## MoTaS4, sheet
DFT-PBEsol results
calculated electronic band gap: 0.0 eV

## Ni9PtFe2 in P4/mmm, +2% uniaxial strain parallel to [100]
PET-OMat-S (machine-learned potential) results
V/N: 11 Å³ per atom

## TaCs2Cl6 in Fm-3m
DFT-PBE results
density of states N(E) averaged over approximately E_F ± 0.2 eV: 1.006 states/eV per atom
Voigt–Reuss–Hill shear modulus: 4.56 GPa
VRH Young's modulus: 11.74 GPa
single-crystal elastic constant C11: 13.95 GPa
single-crystal elastic constant C12: 6.85 GPa
single-crystal elastic constant C44: 5.38 GPa

## CrW4N5 in I4/m, P = 3 GPa
PET-OMat-S (machine-learned potential) results
V/N: 10 Å³ per atom

## Ni2PrB2C in I4/mmm, +2.4% (110) biaxial strain
DFT-PBE results
remark: doubtful: the cells may be in different spin or electronic states, so their differences needn't come from the stated change
density of states N(E) averaged over approximately E_F ± 0.2 eV: 1.454 states/eV per atom
spin polarisation near the Fermi level: 67.60 %
largest local magnetic moment (spin contribution): 1.774 μ_B

## RuMo in P4/mmm
revPBE+SOC results
density of states N(E) averaged over approximately E_F ± 0.2 eV: 1.091 states/eV per atom
average Fermi velocity: 5.838 10⁵ m/s

## zirconium(IV) silicate in P-3m1
RPBE results
V/N: 23 Å³ per atom
lab value: ZrSiO4 (I41/amd): volume = 10.95 Å³/atom (diffraction)

## VSSe, sheet
PW91 results
remark: doubtful
electron affinity: 5.4 eV

## SnCu2O4 in I-42m
PBEsol+U results
V/N: 12 Å³ per atom

## AlGaO3 in R3c, +0.8% uniaxial strain parallel to [0001]
MACE-MPA-0 (machine-learned potential) results
energy relative to the unstrained structure: 0.578 meV/atom
stress along the uniaxial loading direction (positive for tension): 2.493 GPa

## CoMo2S4 in C2/m
MACE-MPA-0 (machine-learned potential) results
V/N: 15 Å³ per atom
lab value: volume = 15.82 Å³/atom (diffraction)

## SrCaLi2H6 in P4/mmm
DFT-PBEsol results
remark: doubtful
electron effective mass m*: 0.42 m_0

## manganous sulfide in I-4m2, -1% (001) biaxial strain
PET-OMat-S (machine-learned potential) results
remark: doubtful
energy relative to the unstrained structure: 0.570 meV/atom
direction-averaged in-plane stress σ_ip (positive for tension): -0.438 GPa

## Al9Pt2 in P2_1/c
PET-OMat-S (machine-learned potential) results
frequency of the lowest Γ-point optical mode (negative values denote imaginary frequencies): -26.96 cm⁻¹

## Pb3C2Ge in P6_3mc
DFT-r2SCAN results
formation energy per atom: 1.1 eV/atom

## NaGe2N3 in Cmc2_1, -1.5% uniaxial strain parallel to [010]
DFT-PBE results
static k value: 10